crystal & symmetry & case & functional & remark & result & measured \\
\hline
Ba4Pd4Li3CdZn4 & R3m & - & PET-OMat-S (machine-learned potential) & - & min. optical phonon freq. at Γ (imag. as negative) 43.52 cm⁻¹ & - \\
Ba4Ta2O9 & No. 176 & +1.2% uniaxial strain along [1-100] & DFT-r2SCAN & - & unit cell dimension a 6.145 Å; unit-cell edge length c 16.45 Å; mass per unit volume 6.567 g cm⁻³; mean NN distance 2.152 Å; minimum first-shell distance around Ta 1.892 Å; maximum first-shell Ta–neighbour separation r_max 1.895 Å & unstrained Ba4Ta2O9 (P63/m): a = 6.189, c = 16.128 Å (diffraction) \\
TiSi3C4 & No. 38 & - & DFT (LDA) & doubtful & hole effective mass (harmonic mean over directions) 1.994 m_e & - \\
Au2GaS3 & No. 9 & - & DFT (LDA) & doubtful: it includes the strain energy of another functional's geometry & E_f -0.22 eV atom⁻¹ & - \\
SrRuFeP2 & I-4m2 & - & SCAN & - & E_f -0.85 eV atom⁻¹ & - \\
Ba2Cu2MnO2Se2 & No. 139 & - & AM05 & - & average DOS within approximately ±0.2 eV of the Fermi level 0.355 states/eV per atom; spin polarisation of the electronic states near the Fermi level -81.89 %; maximum spin magnetic moment on a single atom 3.392 μ_B & - \\
Sc5Ag4Tl & No. 123 & - & r2SCAN+SOC & doubtful: the average over energy may be far from the value at the Fermi level itself, and can even change the other way & average DOS within approximately ±0.2 eV of the Fermi level 0.754 states/eV per atom & - \\
Pb3HgZnS5 & R3m & - & DFT-HSE06 & - & E_f -0.40 eV atom⁻¹ & - \\
SrCdF4 & No. 63 & - & PET-OMat-S (machine-learned potential) & - & V/N 18.2 A^3/atom & - \\
Y4Pt3Ga & No. 25 & -2% biaxial strain in the (001) plane & DFT-r2SCAN & - & average DOS within approximately ±0.2 eV of the Fermi level 0.714 states/eV per atom; strain energy per atom 7.102 meV atom⁻¹; average in-plane stress (σ_xx + σ_yy)/2 (tensile > 0) -2.492 GPa & - \\
Sc5PtAu4 & No. 123 & - & LAK & doubtful: it includes the strain energy of another functional's geometry & E_f -0.88 eV atom⁻¹ & - \\
BiInS3 & No. 160 & - & DFT (LDA) & - & E_f -0.59 eV atom⁻¹ & - \\
delta′-NbN & P63/mmc & at 1.5 GPa & MS0 & - & V/N 10.7 A^3/atom & NbN (P63/mmc) at ambient pressure: volume 10.55 Å³/atom (diffraction) \\
Ti7Mo & No. 123 & - & DFT-r2SCAN & - & V/N 17.0 A^3/atom & - \\
Bi3S4 & No. 12 & - & rev-vdW-DF2 & - & average DOS within approximately ±0.2 eV of the Fermi level 0.281 states/eV per atom & - \\
Fe6PtPdNi2 & No. 99 & -4.5% biaxial strain in the (001) plane, other dimensions held & DFT-HSE06 & - & calculated VBM–CBM gap 0.00 eV & - \\